{"formula": "ICl", "sg": "P21/c", "xc": "MS2", "remark": "it relaxed far from the starting structure", "energy of formation [eV per atom]": -0.2, "measured": "formation enthalpy -35 kJ/mol (monoclinic)"}
{"formula": "rutile ZnF2", "xc": "LDA", "isotropic shear modulus [GPa]": 34.7, "isotropic Young's modulus [GPa]": 95.5, "isotropic Poisson's ratio": 0.376, "elastic constant C11 [GPa]": 138, "elastic constant C12 [GPa]": 120, "elastic constant C13 [GPa]": 109, "measured": "shear modulus 39.4 GPa, Poisson's ratio 0.341 (rutile, 298 K, Hill average of single-crystal constants, ultrasonic pulse), C11 125.5 GPa, C12 91.8 GPa, C13 83 GPa"}
{"formula": "orthorhombic perovskite GaLaO3", "case": "based on the r2SCAN crystal structure", "xc": "PBE0", "calculated band gap [eV]": 6.2, "measured": "band gap 4.4 eV"}
{"formula": "rocksalt SrTe", "sg": "Fm-3m", "case": "geometry optimized at the r²SCAN+rVV10 level", "xc": "r2SCAN0", "calculated least direct gap [eV]": 4.20, "measured": "smallest direct gap 3.6 eV (optical spectroscopy)"}
{"formula": "CdI2-type VCl2", "sg": "P-3m1", "xc": "r2SCAN+D3", "spin moment of V [μB]": 2.42}
{"formula": "monoclinic CrCl3", "xc": "MS2", "volume [Å³ per atom]": 24, "measured": "CrCl3 (P3212): volume 22.60 Å³/atom (diffraction)"}
{"formula": "Tl3AsS4", "sg": "Pnma", "case": "geometry optimized at the r²SCAN+rVV10 level", "xc": "G0W0 from r2SCAN", "calculated least direct gap [eV]": 2.63, "measured": "band gap 1.8 eV"}
{"formula": "Ag2GeS3", "sg": "Cmc21", "xc": "revTPSS", "calculated least direct gap [eV]": 0.86, "measured": "smallest direct gap 2.13 eV (powder, UV-vis diffuse reflectance)"}